Q: What does RPBE give for the (10-10) surface of D019 MoCo3 (P63/mmc) (13.3 Å film)?
A: The calculated band gap is 0.00 eV.

Q: What does DFT (PBE) give for MoN (11-20) (#194) (slab thickness = 4.3 Å)?
A: The mean distance to the nearest neighbour is 2.070 Å, the distance between the film's outermost nuclei is 2.734 Å and the shortest distance between two atoms is 2.044 Å.

Q: What does DFT-LDA give for a 2D form of PbSnO₂ (#99) (thickness 1 layer) (remark: doubtful)?
A: The ionization potential is 4.59 eV.

Task: estimate the r2SCAN meta-GGA result for YAl₃F₁₂ (#229).
Answer: volume 13.8 Å³/atom

Q: What does r2SCAN meta-GGA give for Sb₂AsS₂ (110) (#12) (slab thickness = 11.0 Å)?
A: The ionization potential is 5.21 eV.

Q: What does HSE06@PBE give for the (001) surface of β-RuP4 (P-1) (18.8 Å film)?
A: The electron affinity is 4.35 eV.

Q: What does DFT (PBE) give for a V_Ni× center (site 1 of 3) in PdNi₃Si₄ (#11) (32-site supercell)?
A: The density of states within about 0.4 eV of the Fermi level is 0.310 states/eV per atom.

Q: What does DFT (PBEsol) give for SrPbHfTiO₆ (#25)?
A: The mean electronic relative permittivity is 5.720.

Q: What does PBE+D3(BJ) give for a 2D form of TeCrO₆ (#6) (number of layers: 2) (remark: doubtful)?
A: The cleavage energy is 0.33 J/m2.

When GaS (3-layer polytype, R-3m) is measured, the band gap is 2.55 eV (film, room-temperature photoluminescence).
Task: estimate the PBE+D4 result for GaS (#166).
Answer: calculated smallest direct gap 1.426 eV

Task: estimate the DFT (PBEsol) result for CsI₃ (001) (#62) (slab thickness = 15.1 Å).
Answer: electron affinity 4.07 eV

Q: What does HSE06@PBE give for a Hf_Sn center in ZnSnF₆ (#6) (site fraction 1/4)?
A: The calculated widest gap near the Fermi level is 4.291 eV and the calculated gap between filled and empty levels is 4.291 eV.

Q: What does DFT (PBEsol) give for a N_O center (next to 4 Zn) in CdZn₂O₃ (#156) (N doping level: 16.7%) (remark: doubtful)?
A: The net spin moment of the cell is 0.237 μB and the largest spin moment on one atom is 0.101 μB.

Task: estimate the DFT (PBEsol) result for the (110) surface of NbRu2Al (P4/mmm) (8.8 Å film) (remark: doubtful: it includes the strain energy of another functional's geometry).
Answer: surface energy 2.51 J/m2

Task: estimate the DFT-LDA result for a Hᵢ× center in GeSi₁₁ (#156) (48-site supercell).
Answer: largest shift of a host atom 0.452 Å

Task: estimate the DFT (PBEsol) result for a V_Cu× center in stannite-type Cu₂ZnSnS₄ (32-site supercell).
Answer: mean outward shift of the defect site's first shell of neighbours -0.070 Å and largest shift of a host atom 0.071 Å

Q: What does DFT (PBEsol) give for HfZr₂Sn₃N₈ (#12)?
A: The mean distance from Hf to its 6 nearest neighbours is 2.177 Å and the mean distance from Zr to its 6 nearest neighbours is 2.195 Å.

Q: What does rev-vdW-DF2 give for a neutral Mo-on-Se antisite (site 1 of 3) in TaMoSe3Te (P3m1) (24-atom cell)?
A: The mean outward shift of the defect site's first shell of neighbours is -0.204 Å and the largest shift of a host atom is 0.206 Å.

As measured, Bi2TeSe2 (R-3m) has a volume of 29.43 Å³/atom (diffraction).
Task: estimate the PET-MAD-S 1.6+D3(BJ) (machine-learned potential) result for Bi₂TeSe₂ (#12).
Answer: volume 30.7 Å³/atom

Task: estimate the DFT (PBE) result for a 2D form of Ge₄H (outermost H replaced by Cl).
Answer: ionization potential 5.92 eV

Task: estimate the DFT (PBEsol) result for Sn substituting for In in Sc3In2N5 (R-3m) (1 in 6).
Answer: lattice constant a 3.226 Å, lattice constant c 39.03 Å, mean distance from the doped site to its 6 nearest neighbours 2.237 Å and change in volume per atom -0.171 %

Task: estimate the PET-OMAD-S+D3(BJ) (machine-learned potential) result for a Seᵢ× center in Sn₂GeSSe₅ (#1) (36-site supercell, all Δμ = 0 relative to the elemental phases).
Answer: formation energy 0.72 eV

Task: estimate the DFT (PBEsol) result for a Re_Mo center in HfZrWMo₃ (#160) (site fraction 1/12).
Answer: lattice constant a 5.304 Å, lattice constant c 13.08 Å, mean distance from the doped site to its 6 nearest neighbours 2.653 Å and change in volume per atom -0.149 %

Task: estimate the DFT (PBE) result for a V_Si× center (site 2 of 4) in Pt₃PdSi₄ (#6) (32-site supercell, all Δμ = 0 relative to the elemental phases).
Answer: formation energy 0.53 eV

Task: estimate the DFT (PBEsol) result for ZnCdSnO₄ (#26).
Answer: highest zone-centre vibration of the computed cell 627.5 cm⁻¹

Task: estimate the r2SCAN meta-GGA result for the (100) surface of Ti2VMoN2 (Imm2) (8.0 Å film).
Answer: mean distance to the nearest neighbour 1.979 Å, distance between the film's outermost nuclei 6.429 Å and shortest distance between two atoms 1.846 Å

Task: estimate the DFT (PBE) result for a Cd_Li center in LiFeAs (#129) (site fraction 1/8) (remark: doubtful).
Answer: density of states within about 0.4 eV of the Fermi level 0.612 states/eV per atom, spin polarisation near the Fermi level -7.82 %, net spin moment of the cell 2.823 μB and largest spin moment on one atom 1.446 μB

Q: What does r2SCAN meta-GGA give for Al₂SeS (100) (#31) (slab thickness = 5.6 Å)?
A: The electron affinity is 4.33 eV.

Task: estimate the DFT (PBEsol) result for Na₂ClF (110) (#123) (slab thickness = 5.3 Å).
Answer: calculated smallest direct gap 5.493 eV

Q: What does r2SCAN+D3(BJ) give for In₄Se₃S (#12)?
A: The calculated band gap is 0.97 eV.

Q: What does PET-OMAD-S (machine-learned potential) give for a Bi_Ti center in TiHfCN (#119) (site fraction 1/8)?
A: The substitution energy is 7.57 eV.

Task: estimate the HSE06@PBE result for alpha-KHF₂.
Answer: calculated band gap 9.41 eV